{"formula": "triclinic Ca₄Ag₄Bi₄Ge₄(OH)₃Se₁₄Cl", "sg": "P1̄", "xc": "r2SCAN+rVV10", "cell volume per atom [Å³ per atom]": 21.7}
{"formula": "Sc3Zr6C8", "sg": "P-3m1", "xc": "DFT (r2SCAN)", "cell volume per atom [Å³ per atom]": 13.9}
{"formula": "PdF2", "sg": "Pbcn", "xc": "hybrid DFT (HSE06)", "cell volume per atom [Å³ per atom]": 14.0, "measured": "PdF2 (P42/mnm): volume = 13.64 Å³/atom (diffraction)"}
{"formula": "rhombohedral TlNi₂GeVO₇", "sg": "R3̄", "xc": "r2SCAN+U", "cell volume per atom [Å³ per atom]": 13.1}
{"formula": "Ru3GaGe2", "sg": "P212121", "xc": "DFT (r2SCAN)", "cell volume per atom [Å³ per atom]": 14.1}
{"formula": "Ba2Bi", "sg": "I4/mmm", "xc": "DFT (PBEsol)", "cell volume per atom [Å³ per atom]": 42.9}
{"formula": "monoclinic LiAgInAlO₄", "sg": "P2₁/m", "xc": "DFT (r2SCAN)", "cell volume per atom [Å³ per atom]": 11.2}
{"formula": "monoclinic SrLaBiZnO₆", "sg": "P2₁", "xc": "DFT (r2SCAN)", "cell volume per atom [Å³ per atom]": 13.6}
{"formula": "cubic Sc₆Nb₂C₇", "sg": "P4₃32", "xc": "DFT (r2SCAN)", "cell volume per atom [Å³ per atom]": 13.2}
{"formula": "eulytite-type bismuth orthogermanate", "xc": "DFT (PBEsol)", "cell volume per atom [Å³ per atom]": 15.2, "measured": "volume = 15.34 Å³/atom (diffraction)"}
{"formula": "trigonal TlHf₂AsSe₂", "sg": "P3̄m1", "xc": "r2SCAN+rVV10", "cell volume per atom [Å³ per atom]": 23.9}
{"formula": "cubic Y₂CoRu", "sg": "Fm3̄m", "xc": "DFT (r2SCAN)", "cell volume per atom [Å³ per atom]": 19.7}